DFT results

We ran DFT-LDA on BaK2S2 in P-3m1 and found that its elastic constant C33 is 43.12 GPa, its elastic constant C44 is 19.42 GPa, its Hill-averaged Poisson ratio is 0.300, its polycrystalline longitudinal sound velocity is 4.292 km/s, its shear sound speed (polycrystalline) is 2.295 km/s and its Debye temperature ΘD from the average sound velocity is 244.5 K.
When Li2CrF6 in P42/mnm is calculated with PBE+U, the maximum local spin moment is 1.972 Bohr magnetons.
When BaAgBi in P63/mmc (at 1 GPa) is calculated with DFT (r2SCAN) (remark: without LO-TO splitting), the highest optical phonon frequency at Γ is 127 1/cm.
When PbHgSSe in P3m1 (at a pressure of 2 GPa) is calculated with DFT (PBE), the cell length a is 4.362 angstrom, the c-axis length is 23.27 angstrom, the mass density is 6.740 g/cc, the average nearest-neighbor distance is 2.692 angstrom and the mean bond length between the Hg site and its 4 nearest neighbours is 2.659 angstrom.
We ran DFT (r2SCAN) on W3Mo2 in C2/m (+1.6% biaxial strain in the (001) plane) and found that its distance from W to its farthest first-shell neighbor is 2.781 angstrom and its relative change in the (001) interplanar spacing is -1.204 %.
We ran DFT (PBEsol) on GeSiO4 in P21 (+0.8% uniaxial strain along [001]) and found that its calculated smallest direct gap is 4.139 eV.
We ran r2SCAN+D3(BJ)-ATM on ordered MoSe1.25Te0.75 in Pm and found that its lowest zone-center optical phonon frequency (negative if imaginary) is 22.14 1/cm.
When MoSSe (P3m1) is measured, the optical gap is 1.68 eV (film, 1 layer, photoluminescence). When MoSSe in P-6m2 ((0001)-plane biaxial strain: +1.6%, cell clamped out of plane) is calculated with PBE+D3(BJ), the calculated energy band gap is 0.40 eV.
We ran BLYP+U on ordered CuAl0.75Ga0.25O2 in P-3m1 and found that its me* is 0.69 m0.
When W2MoReSe8 in P3m1 (at a pressure of 2 GPa) is calculated with PBE+D3(BJ), the cell length a is 3.247 angstrom, the c-axis length is 24.90 angstrom, the mass density is 9.364 g/cc, the average nearest-neighbor distance is 2.521 angstrom, the shortest center-to-vertex distance in the Se coordination polyhedron is 2.515 angstrom and the distance from Se to its farthest first-shell neighbor is 2.526 angstrom.
When ThCoSn4 in Cmcm is calculated with PET-OMat-S (machine-learned potential) (remark: doubtful: it relaxed to a cell whose proportions differ from the given one's by over 8%), the incompressibility is 80 GPa.
We ran DFT (PBE) on Ba3AlAs3 in Cmce (strained +2.25% in shear between [010] and [001]) and found that its harmonic mean of the directional hole effective masses is 0.842 m0, its E(ε) − E(0) is 1.004 meV atom⁻¹ and its shear stress is 0.420 GPa.